Calculated properties

* CsRbCd2As2 (space group P-3m1): GGA-PBEsol (remark: without LO-TO splitting) ω_max(Γ) 188 cm^-1
* SrAl4O7 (space group C2/c), uniaxial ε_[010] = +2%, ε_⊥ = 0: GGA-PBEsol lowest ω_opt(Γ) (< 0 if imaginary) 98.64 cm^-1, mean electronic dielectric constant ε_∞ 2.837, orientationally averaged refractive index in the long-wavelength limit 1.684 [observed: unstrained SrAl4O7 (C2/c): refractive index = 1.614 (at 589 nm, least principal value)]
* ScZrNi4Al2 (space group P-6m2): PET-OMat-S (machine-learned potential) (remark: without LO-TO splitting) ω_max(Γ) 350 cm^-1
* wurtzite CdS (space group P63mc), sheared by +1.5% between the [0001] and [1-100] axes: GGA-PBEsol lowest ω_opt(Γ) (< 0 if imaginary) 43.60 cm^-1, mean phonon thermal conductivity κ_ph at a temperature of 300 K 12.88 W m-1 K-1, lattice contribution to the thermal conductivity normal to the c axis at 300 K 12.73 W m-1 K-1, κ_L,c(300 K) 13.19 W m-1 K-1, lattice thermal conductivity (κ_xx + κ_yy + κ_zz)/3 at 300 K with one isotope per element 13.51 W m-1 K-1 [observed: unstrained CdS (P63mc): thermal conductivity = 20 W/(m K) (300 K, approximate); unstrained CdS (greenockite, P63mc): thermal conductivity = 14 W/(m K) (in the basal plane), thermal conductivity = 16 W/(m K) (along c)]
* Co3Al (space group I4/mmm): r²SCAN electronic density of states near the Fermi level (within about 0.4 eV) 0.766 states/eV per atom, spin polarization near the Fermi level -61.31 %, largest local spin magnetic moment μ_spin 2.094 μ_B
* MgTe (space group F-43m), +0.8% uniaxial strain parallel to [001]: r²SCAN volumetric mass density 3.736 g/cc, average distance from each atom to its closest neighbor 2.799 Å, distance from tellurium to the closest atom in its first coordination shell 2.799 Å, d_max from Te to its first coordination shell 2.799 Å, avg. transverse strain ε_T -0.344 % [observed: unstrained MgTe (wurtzite, P63mc): density = 3.85 g/cm³]
* half-Heusler TaIrSn: DD-RSH-CAM calculated smallest direct gap 1.962 eV [observed: smallest direct gap = 2.4 eV (powder, diffuse reflectance)]
* MnN (space group P-62m): RPA@PBEsol (remark: doubtful: it includes the strain energy of another functional's geometry) formation energy from the elements -0.03 eV/atom
* WSn3S6Te2 (space group P3m1): HSE calculated band gap E_g 0.00 eV
* Ag3Au3TaNbS8 (space group C222): BLYP electron effective mass m* 0.36 m_0
* W3TaSi2C6 (space group P3m1): r²SCAN V/N 12.2 Å^3/atom
* ScZrSnC (space group P-3m1): r²SCAN (remark: doubtful: the k-mesh, or the interpolation on it, may be too coarse) phonon-limited basal-plane resistivity at 300 K 25.32 uOhm cm, electron-phonon interaction constant lambda 0.415, 300 K electron mean free path 5.260 nm
* rhombohedral Bi2Te3 (space group R-3m), -3.6% uniaxial strain parallel to [1-100]: r2SCAN+D3(BJ) V/N 34.5 Å^3/atom [observed: unstrained Bi2Te3 (R-3m): volume = 33.87 Å³/atom (diffraction)]
* MnCo4 (space group I4/m): r²SCAN net magnetic moment μ 2.14 μB per atom
* BeZn2S3 (space group Imm2), at 9 GPa: GGA-PBEsol (remark: without LO-TO splitting) ω_max(Γ) 621 cm^-1
* CaCN2 (space group P63/mmc): HSE06+BSE ground-state direct-exciton binding energy 0.575 eV, n(589 nm) with excitonic effects 1.936
* CaAgCuSi2 (space group I-4m2): LDA V/N 16.8 Å^3/atom
* IrCuGa4 (space group I422): PET-OMat-S (machine-learned potential) lowest ω_opt(Γ) (< 0 if imaginary) 84.85 cm^-1
* BaGa3In (space group I4mm), on the lattice of BaGa3Al: r²SCAN (remark: without LO-TO splitting) ω_max(Γ) 195 cm^-1
* AlB2N3 (space group Imm2), +2% biaxial strain parallel to (010): LAK V/N 7.6 Å^3/atom
* Hf2RuPd (space group Fm-3m): GGA-PBEsol elastic constant C44 67.68 GPa, Poisson's ratio from the Hill-averaged bulk and shear moduli 0.403, longitudinal wave speed c_L in a polycrystal 4.193 km s⁻¹, aggregate shear-wave velocity V_S 1.691 km s⁻¹, Θ_D (elastic) 221.6 K
* Ra3BaO4 (space group Cmmm), fixed Ra3SrO4 cell: GGA-PBEsol lowest ω_opt(Γ) (< 0 if imaginary) -43.31 cm^-1, mean electronic dielectric constant ε_∞ 4.383, orientationally averaged refractive index in the long-wavelength limit 2.094
* rock-salt NaBr (space group Fm-3m), P = 1.5 GPa: GGA-PBEsol calculated band gap E_g 4.26 eV [observed: NaBr (NaCl structure, Fm-3m) at ambient pressure: band gap = 7.5 eV]
* Cs3TaSeTe3 (space group R3m): N12 electron effective mass m* 0.99 m_0